Calculated properties

According to GGA-PBEsol, Ta5WCo4 (P4/mmm) has a V/N of 14 A^3/atom.

According to r2SCAN+SOC, Ca2MgGeN (P4/mmm) has a V/N of 20 A^3/atom.

At the r²SCAN level, Cd3Zn2SSe4 (R3m) shows a V/N of 26 A^3/atom.

According to MACE-MPA-0 (machine-learned potential), SrEuGa8 (C2/m) has a V/N of 21 A^3/atom.

According to vdW-DF2, Hg5SeTe4 (I-4m2) has a V/N of 37 A^3/atom.

At the GGA-PBEsol level, CdH2F4 (Fddd) shows a V/N of 10 A^3/atom.

At the GGA-PBEsol level, Pu3Sn (P4mm) (+1.5% equibiaxial strain in (100)) shows a V/N of 24 A^3/atom.

According to CHGNet 0.3.0+D3(BJ) (machine-learned potential), As2Se3 (Pnma) has a V/N of 23 A^3/atom. In experiments on As2Se3 (P21/c), the volume is 25.62 Å³/atom (diffraction).

According to rVV10, Hf5ZrS3 (R3) has a V/N of 20 A^3/atom.

At the HSE level, Pt7Ge3Si (P-6m2) shows a V/N of 16 A^3/atom.

At the GGA-PBEsol level, In4Ga3P5Sb2 (R3m) shows a V/N of 21 A^3/atom.

According to GGA-PBEsol, PtNi (Pmmn) (-1% uniaxial strain along [001]) has a V/N of 13 A^3/atom.

At the r²SCAN level, Cs2MoI6 (P-3m1) shows a V/N of 43 A^3/atom.

According to PET-MAD-S 1.6 (machine-learned potential), Ca4CdSn2 (R-3m) has a V/N of 31 A^3/atom.

At the DFT-LDA level, 1T-SiTe2 (P-3m1) (+1.2% uniaxial strain along [1-100]) shows a V/N of 26 A^3/atom.

At the rVV10 level, C8H8N4O2 (P21/c) (under an applied pressure of 0.5 GPa) shows a V/N of 9 A^3/atom. As measured, C8H8N4O2 (P21/c) at ambient pressure has a volume of 8.95 Å³/atom (100 K, diffraction).

According to SevenNet-l3i5 (machine-learned potential), BaPd4O8 (R-3m) has a V/N of 16 A^3/atom.

According to GGA-PBEsol, BaCdAsF (P4/nmm) (+0.75% uniaxial strain along [001]) has a V/N of 23 A^3/atom.

According to rVV10, C7H8N4S (P21) (under an applied pressure of 2 GPa) has a V/N of 9 A^3/atom. Experimentally, C7H8N4S (P21) at ambient pressure has a volume of 10.49 Å³/atom (296 K, diffraction).

According to GGA-PBEsol, Au2TaSe (R-3m) has a V/N of 20 A^3/atom.

At the PET-OMat-S+D3(BJ) (machine-learned potential) level, BaScAuTe3 (Cmcm) (-2.4% equibiaxial strain in (001)) shows a V/N of 28 A^3/atom.

At the rev-vdW-DF2 level, Hf5S2Se4Te4 (P3m1) shows a V/N of 26 A^3/atom.

At the optB88-vdW level, HfPt2Se3Te3 (P3m1) shows a V/N of 26 A^3/atom.

At the HSE level, Pb4HgTe5 (C2/m) shows a V/N of 33 A^3/atom.

According to r2SCAN+D3(BJ), In2Si4O11 (P-1) has a V/N of 15 A^3/atom.

According to GGA-PBEsol, Mg2Cu2PAs (P-6m2) has a V/N of 16 A^3/atom.

At the PET-OMat-S (machine-learned potential) level, Mg2Au2Ga (Immm) shows a V/N of 19 A^3/atom.

At the r²SCAN level, Mg6SnSiNF (F-43m) (-2.4% [111] uniaxial strain) shows a V/N of 16 A^3/atom.

According to r²SCAN, HfZr6In (Cmmm) (ordered variant in P4/mmm) has a V/N of 23 A^3/atom.

According to r2SCAN+rVV10, La3Cu2Sn4 (C2/m) has a V/N of 26 A^3/atom.

At the HSE level, Re2AlGaSi2 (P4mm) shows a V/N of 13 A^3/atom.

According to GGA-PBEsol, BiNbO4 (Cmc21) (-0.75% equibiaxial strain in (001)) has a V/N of 14 A^3/atom. When unstrained BiNbO4 (P-1) is measured, the volume is 13.55 Å³/atom (diffraction).